First-principles data

With r2SCAN meta-GGA, we obtain for ZrMo2O8 (C2/c) (-2% uniaxial strain along [100]) a calculated electronic band gap of 3.32 eV.
With r²SCAN+rVV10, we obtain for V2B3 (Cmcm) ([100] axis strained uniaxially by +1%) a calculated electronic band gap of 0.00 eV.
Calculations on Pd4Se (P-421c) (-3% biaxial strain in the (001) plane) with HSE06 hybrid DFT yield a calculated electronic band gap of 0.00 eV. In the lab, unstrained Pd4Se (P-421c) shows a band gap of 0 eV (a metal, no gap).
Calculations on AuKC2 (P4_2/mmc) (ε_biax = -2.4% in the (001) plane) with HISS yield a calculated electronic band gap of 2.98 eV.
With r2SCAN meta-GGA, we obtain for Ru2YB2 (I4/mmm) a calculated electronic band gap of 0.00 eV.
Calculations on ScSbNi2O6 (R3) with r²SCANh (remark: not the ground state) yield a calculated electronic band gap of 3.90 eV.
Calculations on HgSr (Pm-3m) with SCAN yield a calculated electronic band gap of 0.00 eV.
Calculations on lanthanum sesquioxide (La2O3) (R-3c) with DD-RSH-CAM yield a calculated electronic band gap of 6.33 eV. Experimentally, La2O3 (P-3m1) has a band gap of 5.5 eV (optical edge).
With r²SCAN+SOC, we obtain for Al4PN2Sb (P-4m2) a calculated electronic band gap of 0.00 eV.
Calculations on Ba2Zn3 (R-3m) with HSE06 hybrid DFT yield a calculated electronic band gap of 0.00 eV.
Calculations on Cr5W3 (P4/mmm) (lattice fixed to that of V3Cr5) with HISS+SOC yield a calculated electronic band gap of 0.00 eV.
With HISS, we obtain for Sn5Ge2Si3 (Imm2) (remark: doubtful) a calculated electronic band gap of 0.23 eV.
Calculations on chalcopyrite magnesium silicon diphosphide with HSE06 hybrid DFT yield a calculated electronic band gap of 2.01 eV. As measured, it has a band gap of 2.2 eV.
Calculations on BiAsOS2 (Ima2) with HSE06 hybrid DFT yield a calculated electronic band gap of 1.09 eV.
Calculations on ScRbCs2F6 (Fm-3m) (lattice fixed to that of Cs2RbAlF6) with HSE06 hybrid DFT yield a calculated electronic band gap of 9.44 eV.
With r2SCAN meta-GGA, we obtain for Ba2Mg4Se5S (C2) a calculated electronic band gap of 2.07 eV.
Calculations on PtSnS2Se2 (P3m1) with QSGW yield a calculated electronic band gap of 1.22 eV.
Calculations on LuAuGe (P63mc) (+2% uniaxial strain along [1-100]) with HSE06 hybrid DFT yield a calculated electronic band gap of 0.00 eV.
Calculations on hafnium(IV) silicate (HfSiO4) (I4_1/amd) (biaxially strained by +3% in the (001) plane, cell otherwise fixed) with HSE06 hybrid DFT yield a calculated electronic band gap of 6.80 eV. In the lab, unstrained HfSiO4 (amorphous) shows a band gap of 6.0 eV.
With HISS+SOC, we obtain for Au2Ta (P6_3/mmc) a calculated electronic band gap of 0.00 eV.
Calculations on Al3Ba2Ge (P-6m2) with HSE06 hybrid DFT yield a calculated electronic band gap of 0.00 eV.
With WC, we obtain for Be2SiGeP3Sb (P1) a calculated electronic band gap of 0.36 eV.
Calculations on AgPt2Pd2La (Imm2) (lattice fixed to that of SrPd2Pt2Ag) with HSE06 hybrid DFT yield a calculated electronic band gap of 0.00 eV.
With HSE06 hybrid DFT, we obtain for ZnHg2Be3S6 (P3m1) a calculated electronic band gap of 1.33 eV.
Calculations on CrTi4 (I4/m) (ε_biax = +3% in the (001) plane) with HSE06 hybrid DFT yield a calculated electronic band gap of 0.00 eV.
With DFT-LDA, we obtain for Ti2GeSi (Pmma) a calculated electronic band gap of 0.00 eV.
Calculations on CuNi2PdSc4 (R-3m) (biaxially strained by +1% in the (10-10) plane, cell otherwise fixed) with GAM yield a calculated electronic band gap of 0.00 eV.
With optB86b-vdW, we obtain for ZnSr2N2 (C2/m) a calculated electronic band gap of 0.34 eV.
Calculations on Ti3Ru4Ta (Pmmm) with DFT-LDA yield a calculated electronic band gap of 0.00 eV.
With DFT-LDA, we obtain for AlGaN2 (P4/nmm) (ε_biax = -0.8% in the (001) plane) a calculated electronic band gap of 1.92 eV.
With HSEsol, we obtain for Pd3Se2 (R32) (under an applied pressure of 10 GPa) a calculated electronic band gap of 0.00 eV.
Calculations on AuSr2Sb (Fm-3m) with HSE06 hybrid DFT yield a calculated electronic band gap of 0.87 eV.